DFT results

Zn2TeS (P-4m2) was studied in HSE06@PBE, where its calculated electronic band gap equals 1.7 eV. When ZnS0.5Te0.5 (alloy) is measured, the band gap is 2.36 eV.

Within DFT (LDA), Fe_{Ni} in Co3Ni2Si10 (P-1) (substitution level 1/4) is found to have a density of states within about 0.4 eV of the Fermi energy of 0.281 states/eV per atom.

PtCoCu2Al4 (Pmm2) was studied in DFT-PBE, where its lattice parameter a equals 3.219 Å, its unit-cell edge length b equals 4.066 Å, its unit cell dimension c equals 8.132 Å, its crystal density equals 7.629 g/cm3, its mean nearest-neighbour distance equals 2.550 Å and its mean separation ⟨d⟩ between cobalt and its 14 closest neighbors equals 2.739 Å.

A 2D sheet of ordered MoSe1.5S0.5 was studied in GFN1-xTB (tight binding) (remark: doubtful: the cell and its end members may not have kept one structure), where its ΔE_mix vs. isostructural 2D MoS2 and 2D MoSe2 equals -1.777 meV/atom.

Within HSE06@PBE, a sheet of H2CdO2 (P-3m1) (4 layers) is found to have a calculated electronic band gap of 3.5 eV. In experiments on H2CdO2 (P-3m1), the band gap is 4.45 eV (nanostructure, 40 nm, optical absorption).

Within PET-OMat-S (machine-learned potential), 3R-NbS2 (remark: doubtful: it includes the strain energy of another functional's geometry) is found to have an E_form of -1.0 eV per atom. Experiment gives NbS2 (phase not stated) a formation enthalpy of -356 kJ/mol (298.15 K).

Co2PBr (P-6m2) was studied in DFT-PBE, where its elastic tensor component C44 equals 0.75 GPa.

Within DFT-r2SCAN, Zr2VCoH6 (Amm2) is found to have a density of states within about 0.2 eV of the Fermi energy of 0.295 states/eV per atom, a spin polarization near EF of -29.39 % and a maximum site-projected spin moment of 0.979 μ_B.